DFT results

| Crystal | Space group | System | Theory | Result | observed |
|---|---|---|---|---|---|
| PbSe | Cmcm | - | DFT (PBEsol) | theoretical largest energy gap near the Fermi level 0.657 eV; theoretical electronic gap between occupied and empty levels 0.657 eV | PbSe (NaCl type, Fm-3m): band gap 0.26 eV (at L) |
| orthorhombic BaTiO3 | - | - | DFT (PBEsol) | lattice parameter a 3.956 Å; unit-cell parameter b 5.673 Å; unit cell dimension c 5.696 Å | a = 3.99, b = 5.669, c = 5.682 Å (diffraction, on the paper's own axes) |
| ZrMoSe2Te2 | P3m1 | - | MS2 | DOS near EF (about ±0.4 eV) 0.408 states/eV per atom | - |
| (10-10) SnO2 surface | P3121 | 10.6-Å-thick slab | DFT (PBE) | ionization potential 7.6 eV | SnO2 (P42/mnm): ionisation energy 8.6 eV |
| (110) WMoSi4 surface | P4/mmm | 4.5-Å-thick slab | DFT (PBEsol) | surface energy γ 2.4 J/m² | - |
| SnSi2CGe2 | P3m1 | silicon-site boron (next to 1 C), with 25% boron and -2% equibiaxial strain parallel to (0001) in the ordered crystal's frame | DFT (r2SCAN) | theoretical electronic gap between occupied and empty levels 0.000 eV | - |
| MoSeTe | Cm | neutral tellurium vacancy (site 1 of 4), periodic cell with 24 atoms | DFT (LDA) | theoretical electronic gap between occupied and empty levels 0.196 eV | - |
| LaPtGe | I41md | - | DFT (PBE) | enthalpy of formation -1.1 eV per atom | - |